When TiTaC (space group R3m, no. 160) is calculated with DFT-PBE, the density of states within about 0.2 eV of the Fermi level is 0.670 states/eV per atom and the mean Fermi velocity is 3.610 10⁵ m/s.

When LaIrGe3 (space group I4mm, no. 107) is calculated with DFT-PBE, the density is 8.957 g/cm³, the mean distance to the nearest neighbour is 2.610 Å, the lattice constant a is 4.470 Å, the lattice constant c is 10.19 Å and the mean distance from the Ge site to its first shell of neighbours is 2.643 Å. When it is measured, a = 4.434 Å (single crystal, 300 K, single-crystal X-ray diffraction).

When RbYCr2O6 (space group P4/mmm, no. 123) is calculated with DFT-PBE, the volume is 11 Å³ per atom.

We ran DFT (r2SCAN) on lanthanum lutetium oxide (LaLuO3) (space group P3m1, no. 156) (-1% uniaxial strain along [0001]) and found that its volume is 15 Å³ per atom.

When Ni7Si4 (space group P-6m2) (+3% biaxial strain in the (0001) plane) is calculated with DFT-PBEsol, the volume is 12 Å³ per atom.

We ran DFT-PBE on ordered In0.5Ga0.5 (space group Aem2, no. 39) and found that its density of states within about 0.2 eV of the Fermi level is 0.251 states/eV per atom.

We ran DFT-PBEsol on silver indium telluride (AgInTe2) (space group R-3m, no. 166) and found that its density of states within about 0.2 eV of the Fermi level is 0.545 states/eV per atom, its mean Fermi velocity is 6.414 10⁵ m/s, its shear modulus (Hill average) is 23.58 GPa, its Young's modulus (Hill average) is 62.81 GPa, its energy relative to the I-42d structure is 50.90 meV/atom and its Poisson's ratio (Hill average) is 0.332.

When AuMgPt4 (space group P-6, no. 174) is calculated with PW91 (remark: doubtful: it includes the strain energy of another functional's geometry), the energy of formation is -0.3 eV per atom.